- Hf4Zr2CoBi2 [#38]: SCAN+rVV10 DOS near EF (about ±0.2 eV) 0.645 states/eV per atom
- In2GaSbAs4 [#121]: r²SCAN cell volume per atom 28 Å³ per atom
- Ti2Ir4Ni2B [#139]: MACE-MPA-0 (machine-learned potential) E_f -0.6 eV/atom
- Li2HgSiS2Se2 [#40]: HSE calculated band gap 2.3 eV
- In3GaPAs3 [#8], under biaxial strain of -2% in the (001) plane: r²SCAN energy relative to the unstrained structure 7.469 meV per atom, mean in-plane stress σ∥ (positive = tensile) -2.290 GPa
- ZrSnSe2Te2 [P-3m1], -3% biaxial strain in the (0001) plane: HSE06+D3(BJ) calculated band gap 0.0 eV
- CaSc2Te4 [#97], using the CaAl2Te4 cell parameters: HSE calculated minimum vertical band gap 1.457 eV, elastic constant C11 28.44 GPa, elastic constant C12 30.31 GPa, elastic constant C13 26.43 GPa, elastic constant C33 117.8 GPa, elastic constant C44 -17.13 GPa
- uranous-uranic oxide [#189], relaxed from orthorhombic Amm2: r²SCAN (remark: doubtful: the cell's symmetry or starting geometry may have kept it from a lower structure) energy relative to the Cmmm phase 0.90 meV per atom
- K2NaSnOF5 [#107]: GGA-PBEsol E_f -2.5 eV/atom
- FePd2Cu [#139], two-up, two-down spin sequence: HSE magnetization M 0.0 Bohr magnetons per atom
- gold monosulfide [#225]: r²SCAN+D3(BJ) E_f 0.1 eV/atom
- Ir7Sn [#225]: r²SCAN density ρ 20.45 g/cm3, mean distance to the closest neighbouring atom 2.760 angstrom, cell parameter a 7.806 angstrom, Ir-site bond length averaged over the 12 nearest neighbours 2.760 angstrom
- Mo5W4Al [#123], using the Ta5W4Al cell parameters: SevenNet-l3i5 (machine-learned potential) VRH shear modulus G 51.62 GPa, E_Hill 141.1 GPa, elastic constant C11 267.7 GPa, elastic constant C12 144.2 GPa, elastic constant C13 139.5 GPa, elastic constant C33 220.7 GPa
- BaNb6O16 [#38]: HSE E_f -2.8 eV/atom
- BaAg2GeSSe3 [#8]: GGA-PBEsol DOS near EF (about ±0.2 eV) 0.010 states/eV per atom
- HP3-silicon(IV) sulfide: HSE calculated band gap 4.3 eV
- cubic BaTiO3 [Pm-3m]: SevenNet-0 (machine-learned potential) cell volume per atom 13 Å³ per atom [lab value: volume 12.89 Å³/atom (diffraction)]
- tantalum trisulphide [#63]: SG4 DOS near EF (about ±0.2 eV) 0.223 states/eV per atom
- Fr3HI2 [P-3m1]: HSEsol calculated band gap 3.5 eV
- SnGe11Si2 [#160], external pressure of 4 GPa: r²SCAN cell parameter a 3.963 angstrom, c 68.09 angstrom, density ρ 5.238 g/cm3, mean distance to the closest neighbouring atom 2.408 angstrom, shortest bond length from Ge to its first coordination sphere 2.364 angstrom, longest Ge–X distance (X = first-shell neighbor) 2.592 angstrom
- Pb5HgS6 [#12], under biaxial strain of -0.8% in the (001) plane: HSE effective mass of electrons 0.22 m₀
- GaAsAl4N2P4 [Cm]: PET-OMAD-S (machine-learned potential) softest optical mode frequency at q = 0 (negative if unstable) 84.63 1/cm
- Ti3Co7 [C2/m], at 2.5 GPa: r²SCAN longest Ti–X distance (X = first-shell neighbor) 2.820 angstrom, change in cell volume -1.088 %
- Gd4BiSbC4 [#123]: BEEF-vdW DOS near EF (about ±0.2 eV) 0.351 states/eV per atom, spin polarization P close to the Fermi level -8.72 %, largest atomic spin magnetic moment 6.740 Bohr magnetons